With r2SCAN, we obtain for La₂GaSi₃ [#25] (on the lattice of Sr2GaSi3) a DOS near E_F (about ±0.2 eV) of 0.552 states/eV per atom, a Drude ħω_p (rms average over x, y and z) of 4.603 eV and an orientation-averaged ρλ product of 14.83 10⁻¹⁶ Ω m².
With r2SCAN, we obtain for Sc₃NiCu₂ [#65] (at 4 GPa) a min. optical phonon freq. at Γ (imag. as negative) of 47.29 1/cm.
With PBEsol, we obtain for Cd₃ZnTe₃S [#25] a reciprocal of the direction-averaged inverse hole effective mass of 0.468 m_0, a Hill-averaged shear modulus G_H of 16.70 GPa, an E_VRH of 44.69 GPa, a highest phonon frequency at q = 0 for the cell used in the calculation of 256.2 1/cm, a mixing energy relative to Cd₃ZnS₄ and Cd₃ZnTe₄ in the Pmm2 structure of 34.54 meV/atom and a polycrystalline Poisson's ratio ν (Hill average) of 0.338.
Calculations on B2 AuMg [Pm-3m] (+2.25% biaxial strain in the (001) plane) with r2SCAN yield a cell volume per atom of 17.7 Å³ per atom. Experimentally, unstrained AuMg (Pm-3m) has a volume of 17.48 Å³/atom (diffraction).
Calculations on InGaBAlP4 [Pm] with LAK (remark: doubtful: it includes the strain energy of another functional's geometry) yield a formation energy of -0.31 eV atom⁻¹.
With PET-MAD-S 1.6 (machine-learned potential), we obtain for Mg₃Rh₃Ge [#166] a Hill-averaged shear modulus G_H of 63.17 GPa, an E_VRH of 160.3 GPa, an elastic stiffness coefficient c11 of 211.5 GPa, an elastic stiffness coefficient c12 of 79.66 GPa, an elastic stiffness coefficient c13 of 71.92 GPa and an elastic stiffness coefficient c33 of 174.6 GPa.
With r2SCAN, we obtain for HfV₂C₂ [#166] a cell volume per atom of 11.6 Å³ per atom.
Calculations on MgH₄O₂Cl₂ [#12] with r2SCAN yield a min. optical phonon freq. at Γ (imag. as negative) of 39.91 1/cm, an orientationally averaged electronic relative permittivity ε_r,∞ of 2.470 and a directionally averaged long-wavelength refractive index of 1.572.
Calculations on PtAgCu₂ [#139] with HSE06 (remark: doubtful: it includes the strain energy of another functional's geometry) yield a formation energy of -0.09 eV atom⁻¹.
With HSE06, we obtain for HfAuNiZn [F-43m] a bulk modulus B of 150 GPa.
Calculations on wurtzite ZnO (+2.4% biaxial strain in the (10-10) plane) with r2SCAN yield a cell volume per atom of 12.0 Å³ per atom. In experiments on unstrained ZnO (P63mc), the volume is 11.90 Å³/atom (293 K, diffraction).
With r2SCAN, we obtain for CsAgHfF₆ [#149] (+4.5% shear strain between [1-100] and [11-20]) (remark: without LO-TO splitting) a highest optical phonon frequency at Γ of 576 1/cm.
Calculations on Te₂O₃F₂ [#2] (+1% biaxial strain in the (001) plane) with PET-MAD-S 1.6+D3(BJ) (machine-learned potential) (remark: without LO-TO splitting) yield a highest optical phonon frequency at Γ of 733 1/cm.
With r2SCAN, we obtain for B19 WIr [#51] (+1.6% biaxial strain in the (001) plane) a DOS near E_F (about ±0.2 eV) of 0.589 states/eV per atom, a Fermi-surface average of v_F of 5.982 10⁵ m/s, a strain energy per atom of 17.01 meV/atom and a mean biaxial stress (tension positive) of 11.34 GPa.
With DD-PBE0, we obtain for LiCaSeCl [#160] a calculated VBM–CBM gap of 5.11 eV.
With HSE06, we obtain for Ca₂SSe [#160] a cell volume per atom of 25.0 Å³ per atom.